Calculated properties

Calculations on AuTlBr4 (space group C2/m) with HSE06 yield a calculated band gap of 1.50 eV.
Calculations on a (010) slab of monoclinic Al5P2As2Sb (space group Cm) (4.0 Å film) with HSE06 yield a calculated band gap of 2.60 eV.
Calculations on a (100) slab of orthorhombic BaMgAl2Si (space group Imm2) (9.0 Å film) with HSE06 yield a calculated band gap of 0.00 eV.
Calculations on YHSe2 (space group P21/m) with HSE06+D3 yield a calculated band gap of 2.60 eV.
Calculations on a (11-20) slab of hexagonal La2RhPtP2 (space group P-6m2) (8.3 Å film) with GAM yield a calculated band gap of 0.00 eV.
With HSE06, we obtain for trigonal YCuS2 (space group P3m1) a calculated band gap of 2.49 eV.
Calculations on a freestanding sheet of hexagonal YFBr2 (space group P6_3/mmc) (2 layers) with r²SCAN+D3(BJ) yield a calculated band gap of 4.44 eV.
Measurements on WMoS4 (alloy, P63/mmc) find a band gap of 2.2 eV (1 layer, 300 K, scanning tunnelling spectroscopy). With GW (G0W0 from PBEsol), we obtain for a sheet of WMoS4 (space group Pc) (1 layer) a calculated band gap of 2.77 eV.
Calculations on monoclinic K6H4ClF (space group C2/m) with HISS yield a calculated band gap of 5.13 eV.
With HSE06, we obtain for monoclinic Cs2NaVO4 (space group P2_1/m) a calculated band gap of 5.69 eV.
With HSE06+D3, we obtain for rhombohedral LaH2I (space group R-3m) a calculated band gap of 3.06 eV.
Calculations on monoclinic In2AlPAs2 (space group Pm) with TPSSh yield a calculated band gap of 1.16 eV.
Calculations on TiRhCuSn (space group F-43m) with HISS+SOC yield a calculated band gap of 0.23 eV.
Calculations on a sheet of InSnSe3 (space group P-31m) (2 layers) with HSE06+D3 yield a calculated band gap of 1.28 eV.
With r2SCAN, we obtain for a (100) slab of orthorhombic HgZnTe2 (space group Pna2_1) (7.7 Å film) a calculated band gap of 1.45 eV.
With PBEsol, we obtain for a (100) slab of orthorhombic HfCoAs (space group Pnma) (9.6 Å film) a calculated band gap of 0.00 eV.
Calculations on orthorhombic BaCaSnP2 (space group Cmc2_1) with r2SCAN yield a calculated band gap of 0.90 eV.
Calculations on a (100) slab of tetragonal Sr4Au2N (space group I4/mmm) (12.6 Å film) with HSE06 yield a calculated band gap of 0.00 eV.
With HSE06, we obtain for a (110) slab of cubic MnCoPtGa (space group F-43m) (8.4 Å film) a calculated band gap of 0.00 eV.
With HSE06, we obtain for a (100) slab of tetragonal SrIr2Ge2 (space group I4/mmm) (6.3 Å film) a calculated band gap of 0.00 eV.
Calculations on a (110) film of Ca2Pd3 (about 9 Å thick, with La for the outermost Ca) with r2SCAN yield a calculated band gap of 0.00 eV.
With HSE06, we obtain for rhombohedral LaPu2B6C3 (space group R-3m) (remark: not the ground state) a calculated band gap of 0.00 eV.
Calculations on a freestanding sheet of rhombohedral Te2As2S (space group R-3m) (1 layer) with MS-PBEl yield a calculated band gap of 0.99 eV.
With PBEsol, we obtain for a (001) slab of orthorhombic YAgSe2 (space group P2_12_12_1) (13.6 Å film) a calculated band gap of 0.99 eV.